formula & symmetry & system & method & remark & result & measured \\
\hline
HfPtS4 & P2/m & - & PBE+D3(BJ) & - & lattice constant a 5.634 Å; lattice constant b 3.590 Å; lattice constant c 5.862 Å; density 7.035 g/cm³; mean distance to the nearest neighbour 2.441 Å; β of the conventional cell 92.31 ° & - \\
Ba2LaCu2NbO8 & P4/mmm & - & PBE & doubtful & density of states within about 0.4 eV of the Fermi level 0.169 states/eV per atom & - \\
rock-salt lead monotelluride & Fm-3m, #225 & - & r2SCAN & - & Poisson's ratio (Hill average) 0.248; longitudinal speed of sound in a polycrystal 3.137 km/s; transverse speed of sound in a polycrystal 1.816 km/s; elastic Debye temperature 184.0 K & Poisson's ratio 0.28 (rock salt, ultrasonic sound velocity), longitudinal speed of sound 2.9 km/s (NaCl type), transverse speed of sound 1610 m/s (rock-salt, ultrasonic), Debye temperature 130 K (calorimetric, average over 20-260 K) \\
CaF2 & Fm-3m & - & revPBE+D3(BJ) & - & volume 14 Å³/atom & volume 13.59 Å³/atom (diffraction) \\
hexagonal ordered Hf$_{0.5}$Zr$_{0.5}$ & P-6m2, #187 & +1% isotropic strain within the (0001) plane & PBE & without LO-TO splitting & highest zone-center phonon 130 cm-1 & - \\
rock-salt ScBi & Fm-3m & - & PBE & - & elastic constant C44 20.70 GPa; Poisson's ratio (Hill average) 0.276; longitudinal speed of sound in a polycrystal 3.613 km/s; transverse speed of sound in a polycrystal 2.011 km/s; elastic Debye temperature 221.1 K & - \\
1T-hafnium(IV) sulfide & P-3m1, #164 & uniaxially strained by +2% along [11-20], zero transverse strain & GW (G0W0@PBE) & - & calculated smallest direct gap 2.878 eV & - \\
vacancy-ordered double perovskite cesium hexaiodostannate(IV) & - & - & PBE+D3 & - & volume 47 Å³/atom & volume 43.67 Å³/atom (293 K, diffraction) \\
orthorhombic zinc metatitanate (ZnTiO$_3$) & Pna2$_1$, #33 & (001) plane strained biaxially by +3%, remaining dimensions unchanged & PBE & without LO-TO splitting & highest zone-center phonon 752 cm-1 & - \\
ordered Zr$_{0.5}$Ti$_{0.5}$Se$_2$ & - & nanosheet & LDA & - & lowest optical phonon at the zone centre (negative if imaginary) 50.98 cm⁻¹ & - \\
trigonal copper indium oxide (CuInO$_2$) & P3m1, #156 & uniaxial [0001] strain of +3% & AM05 & - & volume 14 Å³/atom & unstrained CuInO2 (R-3m): volume 13.60 Å³/atom (diffraction) \\
tetragonal W$_2$Si & I4/mcm, #140 & keeping the Ta$_2$Si lattice & PBEsol & - & mean distance to the nearest neighbour 2.598 Å; mean distance from the W site to its 15 nearest neighbours 3.006 Å & - \\
orthorhombic CoFe$_2$Gd$_2$Si$_9$ & Cmcm, #63 & - & PBE+U & - & magnetic moment 1.0 μB/atom & - \\
paraelectric SbSI & Pnma & +2.4% uniaxial strain along [010] & r2SCAN+D3(BJ) & - & longest distance from S to its first shell of neighbours 2.710 Å; mean transverse strain -0.766 % & - \\
rhombohedral Mo$_2$Nb$_2$O$_{11}$ & R-3m, #166 & keeping the V$_2$Mo$_2$O$_{11}$ lattice & PBE+D3(BJ) & - & mean distance to the nearest neighbour 1.793 Å; mean distance from the Nb site to its 6 nearest neighbours 1.947 Å & - \\
trigonal Ag$_2$Au$_3$ & P-3m1, #164 & - & r2SCAN & doubtful: it includes the strain energy of another functional's geometry & formation energy 0.1 eV/atom & - \\